DFT results

crystal  symmetry  case  method  remark  result  experiment
ZnAlInO4  R3m, #160  -  B3LYP  -  calculated band gap 3.96 eV  -
C6H3Cl3  C2/c  -0.8% biaxial strain in the (001) plane  HSE06+D3  -  calculated smallest direct gap 4.854 eV; energy relative to the unstrained cell -0.218 meV/atom; mean in-plane stress, positive in tension -0.102 GPa  -
Hf2TiGe  Cmcm  -  GGA-PBEsol  -  volume 18.0 Å³/atom  -
PdFeS2  P-6m2, #187  -  OFR2  doubtful  energy of formation -0.31 eV/atom  -
Pd2La2O7  Fd-3m, #227  -  r²SCAN+rVV10  -  hole mass (harmonic mean over directions) 1.733 m_e  -
Ca3In3Si2TaO14  P321, #150  -  HSE06+BSE  -  refractive index at 589 nm with excitons 1.942  -
La2Te2S  R-3m  +1.5% biaxial strain in the (0001) plane  HSE06+D3  -  lattice constant a 4.537 Å; lattice constant c 30.58 Å; density 5.164 g/cm³; mean distance to the nearest neighbour 3.100 Å; shortest distance from La to its first shell of neighbours 3.089 Å; longest distance from La to its first shell of neighbours 3.143 Å  -
Rh3Pt4  Immm  +2.4% uniaxial strain along [001], other dimensions held  GGA-PBEsol  -  density of states within about 0.2 eV of the Fermi level 1.812 states/eV per atom; energy relative to the unstrained cell 10.54 meV/atom; uniaxial stress, positive in tension 9.275 GPa  -
β-NbBiO4  -  -  r²SCAN0  -  calculated band gap 4.79 eV  band gap = 3.36 eV (powder, diffuse reflectance)
BiSb3P4Se4  P1, #1  -  rVV10  without LO-TO splitting  top optical phonon 374 cm-1  -
Pt2VTa5  P-4m2, #115  magnetic moments reversed on every other (001) plane  GGA-PBEsol  -  volume 16.4 Å³/atom  -
SnCo2Ni5  I4/mmm, #139  pressurized to 10 GPa  GGA-PBEsol  -  volume 10.9 Å³/atom  -